With LAK, we obtain for Si6Ge5C (Cm) (remark: doubtful: it includes the strain energy of another functional's geometry) an energy of formation of 0.17 eV/atom. Calculations on Sr2HfPbO6 (Fm-3m) with GGA-PBEsol yield an energy of formation of -2.60 eV/atom. Calculations on Zn2CdS3 (Cmc21) with PBEsol+D3(BJ) (remark: doubtful: it includes the strain energy of another functional's geometry) yield an energy of formation of -0.80 eV/atom. Calculations on WMoS3Te (P21/m) with vdW-DF-C09 yield an energy of formation of -0.92 eV/atom. With r²SCAN, we obtain for PbTi2HfO6 (R32) (remark: doubtful: it includes the strain energy of another functional's geometry) an energy of formation of -2.72 eV/atom. With GGA-PBE, we obtain for TiVCo2Si2 (Pmc21) an energy of formation of -0.71 eV/atom. Calculations on Gd2In (P63/mmc) with MACE-MPA-0 (machine-learned potential) yield an energy of formation of -0.38 eV/atom. Calculations on MgHgSeTe (R3m) with GGA-PBEsol yield an energy of formation of -0.60 eV/atom. With r²SCAN, we obtain for KLaZr2O6 (Pmma) (remark: doubtful: it includes the strain energy of another functional's geometry) an energy of formation of -3.56 eV/atom. With r²SCAN, we obtain for AgBiTa4O12 (P-1) (remark: doubtful: it includes the strain energy of another functional's geometry) an energy of formation of -2.45 eV/atom. Calculations on Cd2PI (R-3m) with GGA-PBE yield an energy of formation of -0.19 eV/atom. Calculations on LaAsO3 (P21/m) with RPBE (remark: doubtful: it includes the strain energy of another functional's geometry) yield an energy of formation of -2.23 eV/atom. With vdW-DF, we obtain for AuCuIn2O4 (C2/m) (remark: doubtful: it includes the strain energy of another functional's geometry) an energy of formation of -1.09 eV/atom. With GGA-PBEsol, we obtain for ReFe2Si (Fm-3m) an energy of formation of -0.12 eV/atom. With MACE-MPA-0+D3(BJ) (machine-learned potential), we obtain for ZnSn7O8 (I4mm) an energy of formation of -1.46 eV/atom. Calculations on La3Co2Ni11Si2 (Cmmm) with GGA-PBE yield an energy of formation of -0.37 eV/atom. Calculations on Ti5Nb2N7 (C2/m) (C2/m order with 48% unlike pairs) with GGA-PBEsol (remark: doubtful: it includes the strain energy of another functional's geometry) yield an energy of formation of -1.74 eV/atom. Calculations on Cd2SnZnO4 (Pm) with PBEsol+D3(BJ) (remark: doubtful: it includes the strain energy of another functional's geometry) yield an energy of formation of -1.14 eV/atom. With GGA-PBEsol, we obtain for AuIn3 (I4/mmm) an energy of formation of -0.01 eV/atom. With LAK, we obtain for Hf2Au3Al3 (Amm2) (remark: doubtful: it includes the strain energy of another functional's geometry) an energy of formation of -0.34 eV/atom. With AM05, we obtain for Ti8N5 (P-4m2) (remark: doubtful: it includes the strain energy of another functional's geometry) an energy of formation of -1.68 eV/atom. With TPSS, we obtain for KScN2I2 (P4/mbm) (remark: doubtful: it includes the strain energy of another functional's geometry) an energy of formation of -0.94 eV/atom. Calculations on RuGe (F-43m) with GGA-PBEsol yield an energy of formation of 0.62 eV/atom. With GGA-PBE, we obtain for CdIn2SiO6 (P-6m2) (remark: doubtful: it includes the strain energy of another functional's geometry) an energy of formation of -1.49 eV/atom. Calculations on Cd3SnS4 (Cmmm) with PET-OMat-S (machine-learned potential) yield an energy of formation of -0.48 eV/atom. Calculations on InGa3Sb4 (Pmm2) with RPBE+D3 (remark: doubtful: it includes the strain energy of another functional's geometry) yield an energy of formation of -0.16 eV/atom. With AM05, we obtain for Sn3Si4Ge7 (R3m) (R3m order with 14% unlike pairs) an energy of formation of 0.08 eV/atom. With r²SCAN, we obtain for Sn3GeO8 (R-3) (remark: doubtful: it includes the strain energy of another functional's geometry) an energy of formation of -1.75 eV/atom. Calculations on Ta3Ti5Si8 (Pmm2) with PET-OMat-S (machine-learned potential) yield an energy of formation of -0.42 eV/atom. Calculations on LiSrTiH6 (F-43m) with WC (remark: doubtful: it includes the strain energy of another functional's geometry) yield an energy of formation of -0.21 eV/atom. With SevenNet-l3i5+D3(BJ) (machine-learned potential), we obtain for HfGeSi2O8 (C2) an energy of formation of -2.61 eV/atom. Calculations on rock-salt LuS (Fm-3m) with PBE+D3 yield an energy of formation of -2.02 eV/atom. Measurements on it find a formation enthalpy of -416.6 kJ/mol (powder, 298 K, Knudsen effusion mass spectrometry with Gibbs-Duhem integration).